DFT results

Within r²SCAN, from the Fermi surface, intermetallic YCoSn (space group Pnma) is found to have a directionally averaged Drude plasma energy of 1.54 eV.
Zr2HCl6 (space group Amm2) was studied in r²SCAN, from the Fermi surface, where its directionally averaged Drude plasma energy equals 1.97 eV.
Within r²SCAN, from the Fermi surface, intermetallic Ni2CuAl (space group Fm-3m) is found to have a directionally averaged Drude plasma energy of 6.38 eV.
copper titanium telluride (CuTiTe2) (space group P3m1) was studied in r²SCAN, from the Fermi surface, where its directionally averaged Drude plasma energy equals 0.44 eV.
moncheite (PtTe2) was studied in r²SCAN, from the Fermi surface, where its directionally averaged Drude plasma energy equals 4.43 eV. In the lab, PtTe2 (P-3m1) shows a plasma energy of 3.43 eV (in the basal plane, at 10 K, from infrared reflectivity, on a single crystal).
Within r²SCAN, from the Fermi surface, cobalt rhodium nitride (Co3RhN) (space group Pm-3m) is found to have a directionally averaged Drude plasma energy of 4.25 eV.
barium titanium sulfide (BaTi4S8) (space group R-3m) was studied in r²SCAN, from the Fermi surface, where its directionally averaged Drude plasma energy equals 2.39 eV.
Within r²SCAN, from the Fermi surface, L21 Pd2MnSn is found to have a directionally averaged Drude plasma energy of 6.80 eV.
Within r²SCAN, from the Fermi surface, Ca2LaPd (space group Pnma) is found to have a directionally averaged Drude plasma energy of 1.75 eV.
Within r²SCAN+rVV10, from the Fermi surface, cobalt copper aluminum telluride (CoCuAl6Te2) (space group P4mm) is found to have a directionally averaged Drude plasma energy of 3.28 eV.
Within r²SCAN+rVV10, from the Fermi surface, vanadium molybdenum nickel boride (VMo2NiB3) (space group Cmcm) is found to have a directionally averaged Drude plasma energy of 2.27 eV.
Ba2Ni3P3H (space group P4/mmm) was studied in r²SCAN, from the Fermi surface, where its directionally averaged Drude plasma energy equals 4.17 eV.
lutetium nickel iridium boride (LuNiIrB2) (space group I-4m2) was studied in r²SCAN, from the Fermi surface, where its directionally averaged Drude plasma energy equals 5.50 eV.
yttrium iridium germanide (YIrGe2) (space group Immm) was studied in r²SCAN, from the Fermi surface, where its directionally averaged Drude plasma energy equals 3.24 eV.
lithium platinum fluoride (Li3Pt2F) (space group R-3m) was studied in r²SCAN+rVV10, from the Fermi surface, where its directionally averaged Drude plasma energy equals 6.16 eV.
Within r²SCAN, from the Fermi surface, manganese zinc hydride (Mn2ZnH) (space group I-4m2) is found to have a directionally averaged Drude plasma energy of 5.08 eV.
Within r²SCAN, from the Fermi surface, barium platinum phosphide (BaPtP) (space group P-6m2) is found to have a directionally averaged Drude plasma energy of 4.68 eV.
calcium platinum germanide (CaPtGe2) (space group Cmcm) was studied in r²SCAN+rVV10, from the Fermi surface, where its directionally averaged Drude plasma energy equals 3.79 eV.
Within r²SCAN, from the Fermi surface, strontium platinum nitride (SrPtN) (space group P4/mmm) is found to have a directionally averaged Drude plasma energy of 5.39 eV.
intermetallic Ta3Au7Cd6 (space group P4/mmm) was studied in r²SCAN+rVV10, from the Fermi surface, where its directionally averaged Drude plasma energy equals 5.33 eV.
MnPdGe (space group P-62m) was studied in r²SCAN, from the Fermi surface, where its directionally averaged Drude plasma energy equals 4.11 eV.
Ta3WBC3 (space group Cmcm) was studied in r²SCAN+rVV10, from the Fermi surface, where its directionally averaged Drude plasma energy equals 5.57 eV.
Within r²SCAN, from the Fermi surface, hafnium zirconium palladium nitride (HfZrPdN) (space group Cmcm) is found to have a directionally averaged Drude plasma energy of 3.73 eV.
chromium aluminum silicide (Cr3AlSi5) (space group C2) was studied in r²SCAN, from the Fermi surface, where its directionally averaged Drude plasma energy equals 1.63 eV.
Within r²SCAN, from the Fermi surface, ruthenium rhodium phosphide (RuRhP2) (space group P21/m) is found to have a directionally averaged Drude plasma energy of 3.58 eV.
rubidium rhodium phosphide (RbRhP) (space group P4/nmm) was studied in r²SCAN, from the Fermi surface, where its directionally averaged Drude plasma energy equals 3.05 eV.
Within r²SCAN+rVV10, from the Fermi surface, barium silicide (BaSi3) (space group P63/mmc) is found to have a directionally averaged Drude plasma energy of 5.89 eV.
Within r²SCAN, from the Fermi surface, yttrium scandium germanide (Y3Sc2Ge3) (space group Cm) is found to have a directionally averaged Drude plasma energy of 1.50 eV.
Within r²SCAN, from the Fermi surface, titanium cobalt phosphide (TiCoP) (space group Pnma) is found to have a directionally averaged Drude plasma energy of 1.06 eV.
Within r²SCAN+rVV10, from the Fermi surface, Pt7Cu2AgAlO2 (space group R3m) is found to have a directionally averaged Drude plasma energy of 5.29 eV.
palladium bismuth iodide (PdBi4I2) (space group I4/mcm) was studied in r²SCAN+rVV10, from the Fermi surface, where its directionally averaged Drude plasma energy equals 2.97 eV.
intermetallic Ca5Hg3 (space group I4/mcm) was studied in r²SCAN, from the Fermi surface, where its directionally averaged Drude plasma energy equals 2.84 eV.